First-principles data

According to BEEF-vdW, monoclinic YNbO4 in P2/c has a computed minimum direct band gap of 3.846 eV. In the lab, YNbO4 (monoclinic fergusonite, C2/c) shows a band gap of 4.55 eV (powder, UV-vis diffuse reflectance).
According to DFT-r2SCAN, a V_Zn (q = 0) center (site 3 of 4) in monoclinic CdZn4Se2Te3 in Cm (30 atoms per supercell, pure elements as reference) (remark: doubtful) has a defect formation energy of 2.80 eV.
At the vdW-DF-C09 level, the (100) surface of CaHfIr in P4/nmm (9.0 Å film) shows a computed bandgap of 0.00 eV.
According to rVV10, a V_Nb (q = 0) center (5-fold site) in triclinic LuAlNb2O8 in P1 (36-site supercell) has a computed HOMO-LUMO energy gap ΔEHL of 0.684 eV.
According to DFT-HSE06, I substituting for Te (site 1 of 4) in TiMoTe4 in P-3m1 (1 in 24) (remark: doubtful: it includes the strain energy of another functional's geometry) has a substitution energy of -0.13 eV.
According to DFT-HSE06, a Si_Co (q = 0) center in orthorhombic Hf3Co4Si4 in Immm (33-site supercell) has a density of states within about 0.4 eV of the Fermi energy of 0.320 states/eV per atom.
According to LAK, BaLaAu2Zn2 in P-3m1 has a density of states within about 0.4 eV of the Fermi energy of 0.700 states/eV per atom.
At the DFT (LDA) level, the (100) facet of orthorhombic Cd3Se2Te in Imm2 (13.2 Å slab) shows an ionization potential (IP) of 5.72 eV.
At the r²SCAN+rVV10 level, a V_W (q = 0) center (site 1 of 2) in trigonal TiTa3W2N6 in P3m1 (48-site supercell) shows a density of states within about 0.4 eV of the Fermi energy of 0.227 states/eV per atom, a spin polarisation of the electronic states near the Fermi level of -27.35 %, a total magnetization of the cell of 2.699 μB and a largest on-site spin moment of 0.385 μB.
According to SCAN, cubic Fe4Si3Ge in Im-3m has a mixing energy relative to FeSi and FeGe in the Pm-3m structure of 31.87 meV atom⁻¹.
According to DFT-HSE06, a C_i (q = 0) center in tetragonal Nb5Pd2 in I4/mmm (35-site supercell) has a density of states within about 0.4 eV of the Fermi energy of 0.668 states/eV per atom.
According to DFT-HSE06, a C_O center (site 3 of 4) in orthorhombic CaGe2O5 in Pbam (1 out of 20) has a substitution energy of 7.16 eV.